Compound	Space group	Case	Method	Remark	Result	measured
La2ScAlO6	#123	-	DFT (r2SCAN)	-	volume 12.1 Å³ per atom	-
CuBr	#194	-	DFT (LDA)	-	formation energy -0.38 eV per atom	CuBr (F-43m): formation enthalpy -104.6 kJ/mol (298 K)
Li4NiPdAs4	C2/m	-	PET-OMat-S (machine-learned potential)	-	lowest optical phonon at the zone centre (negative if imaginary) 75.39 cm⁻¹	-
PbFeO3	#221	-	DFT (PBE)	-	net magnetic moment 0.69 μB per atom	-
MnNi2B2O6	#58	-	PBE+U	-	volume 9.8 Å³ per atom	-
Ge2HfSnO6	#123	-	DFT (PBEsol)	doubtful	hole mass (harmonic mean over directions) 1.555 m_e	-
Rb4HgP2	#166	-	PET-OMAD-S (machine-learned potential)	-	volume 38.8 Å³ per atom	-
SrFe2TiO6	#155	-	DFT (PBEsol)	not the ground state	net magnetic moment 0.62 μB per atom	-
Cu2SnO4	Fd-3m	-	DFT (PBE)	doubtful: the cell is unstable against strain in DFT	elastic constant C11 126.2 GPa; elastic constant C12 161.4 GPa; elastic constant C44 55.24 GPa	-
Li2LuBiS4	#12	-	LAK	-	volume 21.2 Å³ per atom	-
cubic BaZrO3	#221	pressurized to 4 GPa	MACE-MPA-0 (machine-learned potential)	-	longitudinal speed of sound in a polycrystal 6.897 km/s; transverse speed of sound in a polycrystal 3.872 km/s; elastic Debye temperature 519.7 K	BaZrO3 (Pm-3m) at ambient pressure: Debye temperature 544 K (from elastic constants, ultrasonic pulse echo)
wurtzite CdSe	-	-	RPBE	-	calculated band gap 0.83 eV	band gap 1.7 eV (hexagonal)
Sc3La	#225	-	vdW-DF-cx	-	lowest optical phonon at the zone centre (negative if imaginary) 106.4 cm⁻¹	-
ScNbO4	#4	-	DFT (PBE)	doubtful	mean electron effective mass 2.91 electron masses	-
MgZnTe2	#166	-	DFT (r2SCAN)	-	volume 25.0 Å³ per atom	-
Ge3Si3N8	Pm	-0.75% biaxial strain in the (100) plane	PBE+D3(BJ)	-	calculated smallest direct gap 3.397 eV	-